Computed values

When Br2Cr2OS (space group Pmmn) (under 0.5 GPa pressure) is calculated with HSE06, the net magnetization is 1.0 μB per atom.
We ran PBEsol on Ag7Sn (space group Fmmm) and found that its calculated E_g is 0.0 eV.
We ran PET-OMat-S (machine-learned potential) on Fe2MnNiPt2 (space group P4/mmm) (remark: not the ground state) and found that its cell volume per atom is 13 Å^3/atom.
When NaSrTiNbO6 (space group F-43m) is calculated with BEEF-vdW, the calculated minimum direct band gap is 1.735 eV.
When Be4Cd2Se3Te3 (space group P3m1) is calculated with PBEsol, the formation energy from the elements is -0.4 eV atom⁻¹.
We ran r²SCAN on Ba3O9Ti2Zr (space group Pmm2) and found that its cell volume per atom is 14 Å^3/atom.
When CoCuInSb (space group P2/m) (-0.8% uniaxial strain along [010]) is calculated with r²SCAN, the electronic density of states near the Fermi level (within about 0.2 eV) is 0.492 states/eV per atom, the strain-induced change in total energy is 0.518 meV/atom and the uniaxial stress (tension positive) is -1.022 GPa.
When zinc-blende Si0.5Ge0.5 (+2% strain along the [001] axis, no transverse cell relaxation) is calculated with LDA, the hole eff. mass (directional harmonic avg.) is 0.141 mₑ, the strain-induced change in total energy is 3.673 meV/atom and the uniaxial stress (tension positive) is 2.828 GPa.
When Kr (krypton) (space group Fm-3m) is calculated with LDA, the median energy of optical excitations is 12.05 eV.
When Hg2SO4 (mercury(I) sulfate) (space group P2/c) (biaxially strained by +1.2% in the (001) plane) is calculated with rev-vdW-DF2, the strain-induced change in total energy is 0.719 meV/atom and the ⟨σ_∥⟩ (tension positive) is 0.757 GPa.
When Cu2ScZn (space group Fm-3m) is calculated with PET-MAD-S 1.6 (machine-learned potential), the v_L (polycrystal) is 4.503 km s⁻¹, the S-wave velocity of the polycrystalline material is 2.151 km s⁻¹ and the elastic Debye temperature θ_D is 296.6 K.
When In4Ga2Sb3As3 (space group P-4m2) is calculated with HSE06, the calculated minimum direct band gap is 0.164 eV.
When tetragonal perovskite potassium niobate is calculated with HSE06, the calculated E_g is 3.0 eV.
When H6MgSr2 (space group P-3m1) (+1% axial strain in the [11-20] direction) is calculated with mBEEF (remark: doubtful), the hole eff. mass (directional harmonic avg.) is 1.034 mₑ.
When CoFe5 (space group Amm2) is calculated with PBEsol (remark: doubtful), the electronic density of states near the Fermi level (within about 0.2 eV) is 1.161 states/eV per atom, the spin polarisation in the vicinity of the Fermi level is 3.19 % and the highest spin moment of any atom is 0.837 μB.
We ran PET-MAD-S 1.6 (machine-learned potential) on MoN (molybdenum mononitride) (space group Pnma) and found that its cell volume per atom is 10 Å^3/atom. As measured, MoN (P63mc) has a volume of 10.01 Å³/atom (diffraction).